Computed values

[r2SCAN+rVV10] ordered HfS₀.₅Se₁.₅ (space group P3̄m1, No. 164), P3̄m1 configuration, 12% heteroatomic pairs (remark: doubtful: it includes the strain energy of another functional's geometry): total energy with respect to the P3̄m1 configuration with 25% unlike-atom pairs = -0.055 meV/atom
[PBE] hcp cobalt, +0.8% (0001) biaxial strain: theoretical electronic band gap = 0.0 eV [measured: unstrained Co (P63/mmc): band gap = 0 eV (a metal, no gap)]
[rSCAN] wurtzite Si₀.₅Ge₀.₅ (space group P6₃mc, No. 186) (remark: without LO-TO splitting): maximum zone-center phonon frequency (no LO-TO splitting) = 416 1/cm [measured: Si0.5Ge0.5 (diamond-type random alloy, Fd-3m): highest zone-centre phonon = 490 cm⁻¹ (film, 300 K, Raman scattering)]
[LDA] cubic mercury telluride (space group F4̄3m, No. 216): mean atomic volume = 32 Å3/atom [measured: volume = 34.01 Å³/atom (diffraction)]
[rVV10] ZnPbS₂ (space group P6₃mc, No. 186): electron band mass = 0.31 m0
[PBEsol] NiCo (space group R3̄m, No. 166): enthalpy of formation = 0.0 eV per atom
[PBE] La2Sc2SnSi (space group I4mm): mean atomic volume = 28 Å3/atom
[GFN1-xTB (tight binding)] ordered Ge₀.₆Si₀.₄ (space group R3̄m, No. 166), +1.2% (0001) biaxial strain: theoretical electronic band gap = 0.3 eV [measured: Ge0.6Si0.4 (alloy, amorphous): optical gap = 1.41 eV (film, hydrogenated alloy)]
[rigid-ion Morse (force field)] MnSiO₃ (manganese metasilicate) (space group R3c, No. 161), at p = 2.5 GPa: mean atomic volume = 9 Å3/atom [measured: MnSiO3 (P-1) at ambient pressure: volume = 11.50 Å³/atom (diffraction)]
[r2SCAN+D3(BJ)-ATM] Zr4TiO10 (space group Immm): mean atomic volume = 11 Å3/atom
[PBEsol] W₂MoTa (space group P2/m, No. 10): enthalpy of formation = -0.1 eV per atom
[PBE+D3(BJ)] ReMo₃S₈ (space group Pmm2, No. 25), uniaxial [100] strain of +3% (remark: doubtful): average DOS within approximately ±0.4 eV of the Fermi level = 0.271 states/eV per atom
[HSE06@PBE] ordered Mg₀.₅Cd₀.₅Te (space group P4̄m2, No. 115), uniaxial [001] strain of -2.4%: theoretical smallest direct gap = 2.063 eV
[LDA] AuGaSe2 (space group P3m1): mean atomic volume = 24 Å3/atom
[SevenNet-0 (machine-learned potential)] Ni3Ga (space group Pm-3m) (remark: without LO-TO splitting): maximum zone-center phonon frequency (no LO-TO splitting) = 247 1/cm
[PBEsol] cubic perovskite PbKCl₃: mean atomic volume = 35 Å3/atom
[HSE06@PBE] InGaAlP3 (space group Imm2): theoretical smallest direct gap = 2.278 eV
[PBE] ZrNBr (space group Cmmm), at 6 GPa: mean atomic volume = 19 Å3/atom [measured: ZrNBr (Pmmn) at ambient pressure: volume = 21.37 Å³/atom (diffraction)]
[PBEsol] MoZrBa₂O₆ (space group Fm3̄m, No. 225): mean atomic volume = 14 Å3/atom
[PBE] ilmenite (FeTiO₃), applied [11̄00]–[0001] shear of +2.25%: average DOS within approximately ±0.2 eV of the Fermi level = 0.379 states/eV per atom, spin polarization near the Fermi level = -100 %, largest local spin magnetic moment μ_spin = 3.611 μB [measured: unstrained FeTiO3 (R-3): ordered moment = 4 μB (for Fe, approximate, neutron diffraction)]
[PET-OMat-S (machine-learned potential)] NiCoRuSi₆ (space group P3m1, No. 156): softest optical mode frequency at q = 0 (negative if unstable) = 81.41 1/cm
[SevenNet-0+D3(BJ) (machine-learned potential)] InScO3 (space group C2/m): enthalpy of formation = -2.6 eV per atom
[AM05] Na2Mg2CS (space group P4mm): enthalpy of formation = -0.2 eV per atom
[r2SCAN] In4Al2As5Sb (space group Cm), +1% biaxial strain in the (100) plane: mean atomic volume = 28 Å3/atom
[HSEsol] GeSi7 (space group P3m1): theoretical electronic band gap = 0.9 eV
[MACE-MPA-0 (machine-learned potential)] ScTaO₄ (scandium tantalate) (space group Pnc2, No. 30): bulk modulus B = 161 GPa
[PBE] NbTaLiNaO₆ (space group R3, No. 146), uniaxial [0001] strain of +3.6% (remark: doubtful): harmonic mean of the directional hole effective masses = 3.617 m0
[PBE+D3(BJ)] SiS₂ (silicon disulfide) (space group Pa3̄, No. 205): mean atomic volume = 15 Å3/atom [measured: SiS2 (I-42d): volume = 21.34 Å³/atom (diffraction)]
[PBE] MnCdS₂ (space group R3̄m, No. 166) (remark: doubtful: the gap is so narrow that the bands may be inverted): electron band mass = 0.31 m0
[LAK] face-centered cubic rhodium: N(E_F) = 1.330 states/eV per atom, average v_F = 6.022 10⁵ m/s
[PBE] Ga₆AlScO₁₂ (space group P1, No. 1), -0.75% (001) biaxial strain: lattice parameter a = 6.163 angstrom, b lattice parameter = 6.339 angstrom, lattice parameter c = 6.729 angstrom, crystallographic density D_x = 5.154 g cm⁻³, average nearest-neighbour interatomic distance = 1.877 angstrom, smallest first-neighbour distance of gallium = 1.857 angstrom
[PBEsol] hcp germanium: crystallographic density D_x = 6.609 g cm⁻³, average nearest-neighbour interatomic distance = 2.932 angstrom, lattice parameter a = 2.978 angstrom, lattice parameter c = 4.751 angstrom, avg. NN distance at the Ge site (12 neighbors) = 2.955 angstrom [measured: Ge (α, Fd-3m): density = 5.32 g/cm³]